DFT results

| Formula | Symmetry | System | experiment | Theory | Remark | Total magnetic moment per atom [μB/atom] |
|---|---|---|---|---|---|---|
| Fe2N | P-3m1 | - | Fe2N (ζ, Pbcn): saturation moment per atom 0.033 μB (0 K) | SCAN | - | 1.6 |
| FeO4P | I4_1/a | at 6 GPa | - | HSE | - | 0.8 |
| MnPd9Ta2 | I4/mmm | - | - | GGA-PBEsol | not the ground state | 0.4 |
| Co3Zn4 | R-3m | on the lattice of Ir3Zn4 | - | LDA | doubtful: a control may not isolate what it is meant to, or may not be quite as described | 0.3 |
| Ge2MnNiY | I-4m2 | - | - | GAM | - | 0.8 |
| Heusler Fe2MnSi | - | +3% biaxial strain in the (001) plane | unstrained Fe2MnSi (Fm-3m): saturation moment per atom 0.525 μB (magnetization) | LDA+SOC | - | 0.7 |
| Co3Fe3MnPt | P4mm | - | - | TM | not the ground state | 2.0 |
| I6NbV | P-31m | - | - | HSE06+D3(BJ) | - | 0.2 |
| Mn2Ir5Rh5 | Pmmm | +1.5% shear strain between [010] and [100] | - | GGA-PBEsol | - | 0.3 |
| CoNi2In3 | P4/mmm | - | - | GGA-PBEsol | - | 0.1 |
| Co5NbNiTi | Pmm2 | - | - | LDA | - | 0.0 |
| CoFe2MnNi2 | Pmmm | - | - | r²SCAN | - | 2.1 |